{"compound": "hexagonal Ni2In", "system": "2 GPa", "method": "DFT (PBEsol)", "volume [Å³ per atom]": 13.3, "experiment": "Ni2In (P63/mmc) at ambient pressure: volume = 12.97 Å³/atom (diffraction)"}
{"compound": "Pb4PtO6", "space_group": "R-3c, rhombohedral", "method": "SevenNet-l3i5 (machine-learned potential)", "volume [Å³ per atom]": 17.9}
{"compound": "Pt2Zn3", "space_group": "P6_3/mmc, hexagonal", "method": "DFT (PBEsol)", "volume [Å³ per atom]": 16.8}
{"compound": "InOH", "space_group": "Fddd, orthorhombic", "method": "r2SCAN+D3(BJ)-ATM", "volume [Å³ per atom]": 11.8}
{"compound": "hexagonal MgB2", "system": "3 GPa", "method": "PET-OMAD-S (machine-learned potential)", "volume [Å³ per atom]": 9.3, "experiment": "MgB2 (P6/mmm) at ambient pressure: volume = 9.68 Å³/atom (diffraction)"}
{"compound": "Hf2Ti2C3N", "space_group": "R3m, rhombohedral", "system": "uniaxial strain ε = -1.6% along [1-100]", "method": "DFT (PBE)", "volume [Å³ per atom]": 11.1}
{"compound": "GeSiN2O", "space_group": "Cm, monoclinic", "system": "under biaxial strain of -1% in the (001) plane", "method": "DFT (PBEsol)", "volume [Å³ per atom]": 12.6}
{"compound": "GeSiO4", "space_group": "Pmmm, orthorhombic", "method": "DFT (PBE)", "volume [Å³ per atom]": 8.9}
{"compound": "Ga2AlBP4", "space_group": "Cm, monoclinic", "method": "MACE-MPA-0 (machine-learned potential)", "volume [Å³ per atom]": 18.5}
{"compound": "In5P2Sb3", "space_group": "Imm2, orthorhombic", "system": "uniaxial strain ε = +1% along [010]", "method": "DFT (PBEsol)", "volume [Å³ per atom]": 30.7}
{"compound": "Ni3PtSi4", "space_group": "Pm, monoclinic", "system": "uniaxial strain ε = -2.4% along [001]", "method": "DFT (r2SCAN)", "volume [Å³ per atom]": 12.6}
{"compound": "InGaS2", "space_group": "R3m, rhombohedral", "method": "r2SCAN+D3(BJ)", "volume [Å³ per atom]": 23.7}
{"compound": "stannite Cu2ZnGeSe4", "method": "DFT (PBE)", "volume [Å³ per atom]": 22.6, "experiment": "volume = 21.73 Å³/atom (diffraction)"}
{"compound": "LiAg2Tl", "space_group": "I4/mmm, tetragonal", "method": "DFT (PBE)", "volume [Å³ per atom]": 19.2}
{"compound": "MgSiTa2O8", "space_group": "P2", "method": "DFT (r2SCAN)", "volume [Å³ per atom]": 10.1}
{"compound": "Sc2Sn2O7", "space_group": "Fd-3m", "method": "MACE-MPA-0 (machine-learned potential)", "volume [Å³ per atom]": 12.1}